## AgZnGaS₃ in Cm
optB88-vdW results
cell volume per atom: 21.9 Å³ per atom

## NiCuTe in F4̄3m
r²SCAN+rVV10 results
cell volume per atom: 16.3 Å³ per atom

## Sc₂GeS in P6₃/mmc
HSE06 results
cell volume per atom: 19.8 Å³ per atom

## chalcopyrite CuAlS₂ in I4̄2d, under 4 GPa pressure
PBEsol results
cell volume per atom: 17.4 Å³ per atom
measured: CuAlS2 (I-42d) at ambient pressure: volume 18.38 Å³/atom (diffraction)

## ScPt₅Si in P4/mmm
MS-PBEl results
cell volume per atom: 15.5 Å³ per atom

## AlB2 in P6/mmm
LDA results
cell volume per atom: 8.2 Å³ per atom

## Ge₅Si₃ in Cm
r²SCAN+rVV10 results
cell volume per atom: 21.5 Å³ per atom

## Au₃O in P3̄1m
PBEsol results
cell volume per atom: 15.3 Å³ per atom

## full-Heusler YPd₂Sn
LDA results
cell volume per atom: 18.3 Å³ per atom
measured: volume 18.81 Å³/atom (diffraction)

## In₂O₃ in Pnnm
PET-MAD-S 1.6 (machine-learned potential) results
cell volume per atom: 17.9 Å³ per atom
measured: In2O3 (R-3c): volume 12.61 Å³/atom (diffraction)

## In₄NP₃ in P4̄m2
SevenNet-l3i5+D3(BJ) (machine-learned potential) results
cell volume per atom: 22.4 Å³ per atom

## Na2YScTe4 in P2/m
r2SCAN results
cell volume per atom: 30.4 Å³ per atom

## In₂Ga₂As₃Sb in R3m
PET-OMAD-S (machine-learned potential) results
cell volume per atom: 27.0 Å³ per atom

## Ti₂Ni in I4/mmm, -1.2% biaxial strain parallel to (001)
rMS-RPBEl results
cell volume per atom: 14.5 Å³ per atom
measured: unstrained Ti2Ni (Fd-3m): volume 14.94 Å³/atom (diffraction)

## Hf2Pt2Se7Te in P3m1, at 8 GPa
rVV10 results
cell volume per atom: 21.6 Å³ per atom

## In₂Sn₂BiSb in P4̄m2
PET-OMAD-S (machine-learned potential) results
cell volume per atom: 31.6 Å³ per atom